First-principles data

[DFT-LDA] cubic Ag7Cu in Fm-3m: volume = 15.6 Å³ per atom
[r2SCAN meta-GGA] LiAg2TaSe4 in I-4, -3% uniaxial strain along [100]: volume = 25.9 Å³ per atom
[r²SCAN+D3(BJ)] stibnite diantimony trisulfide, under biaxial strain of +0.75% in the (100) plane: volume = 24.7 Å³ per atom [observed: unstrained Sb2S3 (Pnma): volume 24.30 Å³/atom (diffraction)]
[PET-OMAD-S (machine-learned potential)] tetragonal Bi4HfPt4Zr2 in I-42m: ΔE_f = -0.64 eV atom⁻¹